{"compound": "Ga3Y2", "space_group": "Cmcm, No. 63", "method": "r2SCAN, from the Fermi surface", "mean plasma frequency [eV]": 3.13}
{"compound": "CaLaMgO6Ta", "space_group": "P21, No. 4", "method": "HSE06", "volume [Å³ per atom]": 12.3}
{"compound": "B2Ir3", "space_group": "Fdd2, No. 43", "system": "(100)-oriented surface", "method": "r2SCAN", "work function [eV]": 5.51}
{"compound": "Fe2TiO5", "space_group": "C2/c", "method": "r2SCAN", "largest atomic moment [μB]": 3.68, "magnetisation [T]": 0.00, "lead of parallel spins over the best other order [meV per magnetic atom]": -237}
{"compound": "Cr2Ta", "space_group": "P63/mmc, No. 194", "system": "(21-30)-oriented surface, no spin", "method": "r2SCAN", "surface energy [J/m²]": 3.55}
{"compound": "Al2PbTe4", "space_group": "P4/nbm, No. 125", "method": "strained cells' stresses (r2SCAN+rVV10)", "longitudinal modulus, as AMSET was given it [GPa]": 55}
{"compound": "InS3Sc", "space_group": "Cmc21, No. 36", "method": "derived from AMSET without the carriers' screening of phonons (r2SCAN's bands fitted to HSE06's, with spin-orbit coupling), and from the phonons' Boltzmann equation (r2SCAN+rVV10)", "peak figure of merit with electrons at 600 K for the lattice scaled from 300 K": 0.23}
{"compound": "Mg2RhSi", "space_group": "P63/mmc, No. 194", "method": "r2SCAN", "depth of absorption at 30.4 nm by TDDFT [nm]": 32.1, "depth of absorption at 58.4 nm by TDDFT [nm]": 25.6, "reflectance at 30.4 nm by TDDFT [%]": 0.28, "reflectance at 58.4 nm by TDDFT [%]": 4.12}
{"compound": "ordered Hg0.2Cd0.8S", "space_group": "R3m, No. 160", "system": "(11-26)-oriented surface", "method": "r2SCAN", "remark": "perhaps lowered by a distortion", "surface energy [J/m²]": 0.57}
{"compound": "CLa4O3", "space_group": "Cmmm, No. 65", "method": "r2SCAN", "phonon-limited resistivity at 300 K along the best direction in r2SCAN [μΩ cm]": 24.67, "ratio of the highest to the lowest resistivity by direction in r2SCAN": 1.14, "phonon-limited resistivity at 77 K by Ziman's formula in r2SCAN [μΩ cm]": 2.94, "rise of the phonon-limited resistivity with temperature at 300 K in r2SCAN [% per K]": 0.395, "Drude lifetime of the electrons at 300 K in r2SCAN [fs]": 8.3, "plasma energy in r2SCAN [eV]": 4.72}
{"compound": "Ce6NbO12", "space_group": "R-3, No. 148", "method": "r2SCAN", "remark": "without scattering by electrons or spins; metallic, and in good metals electrons carry most of the heat; the lattice part leaves out scattering by electrons, so may be too high", "lattice thermal conductivity along a at 300 K by the Boltzmann equation in r2SCAN [W/(m K)]": 4.67, "lattice thermal conductivity along b at 300 K by the Boltzmann equation in r2SCAN [W/(m K)]": 4.67, "lattice thermal conductivity along c at 300 K by the Boltzmann equation in r2SCAN [W/(m K)]": 5.63, "mean lattice thermal conductivity with one isotope of each element at 300 K by the Boltzmann equation in r2SCAN [W/(m K)]": 4.99, "lattice thermal conductivity in its best direction at 300 K by the Boltzmann equation in r2SCAN [W/(m K)]": 5.63}
{"compound": "CaAl2As2O7", "space_group": "R32", "method": "HSE06", "static dielectric constant": 7.0}
{"compound": "ordered Mg0.5Cd0.5GeP2", "space_group": "I-4, No. 82", "system": "(211)-oriented surface", "method": "r2SCAN+rVV10", "surface energy [J/m²]": 0.99}
{"compound": "ClGe", "space_group": "R-3m, No. 166", "method": "HSE06", "formation energy [eV per atom]": -0.60}
{"compound": "MnPd4", "space_group": "Cmmm, No. 65", "method": "r2SCAN", "formation energy [eV per atom]": -0.30}
{"compound": "CHfZr", "space_group": "Imma, No. 74", "method": "r2SCAN", "shear modulus [GPa]": 77, "Young's modulus [GPa]": 196}
{"compound": "Ga4GeSb2Se", "space_group": "I-42m, No. 121", "method": "strained cells' stresses (r2SCAN)", "longitudinal modulus, as AMSET was given it [GPa]": 101}
{"compound": "O9P3Sb", "space_group": "Cc, No. 9", "method": "HSE06", "theoretical band gap [eV]": 6.04}
{"compound": "Al2Ca3O6", "space_group": "R3, No. 146", "experimental value": "Al2Ca3O6 (Pm-3m): volume 13.43 Å³/atom (diffraction)", "method": "HSE06", "volume [Å³ per atom]": 13.8}
{"compound": "MgSi23", "space_group": "Pm-3n", "method": "r2SCAN", "bulk modulus [GPa]": 81}
{"compound": "ErP3Zn3", "space_group": "P63/mmc, No. 194", "method": "r2SCAN", "remark": "4f moments left out", "net magnetic moment [μB per atom]": 0.00}
{"compound": "cubic perovskite BaMoO3", "experimental value": "density 7.08 g/cm³ (cubic perovskite, theoretical density)", "method": "PBEsol", "density [g/cm³]": 7.25, "energy above competing phases [meV/atom]": -40, "states at Fermi level [per eV per atom]": 0.36}
{"compound": "Ca5In2Sb6", "space_group": "Pbam", "method": "r2SCAN's bands fitted to HSE06's (with spin-orbit coupling)", "band gap of the bands used, in HSE06 with spin-orbit coupling [eV]": 0.53}
{"compound": "BaBi2O6", "space_group": "P-31m", "method": "derived from AMSET without the carriers' screening of phonons (r2SCAN's bands fitted to HSE06's, with spin-orbit coupling), and from the phonons' Boltzmann equation (r2SCAN+rVV10)", "peak figure of merit with electrons at 900 K for the lattice scaled from 300 K": 0.111}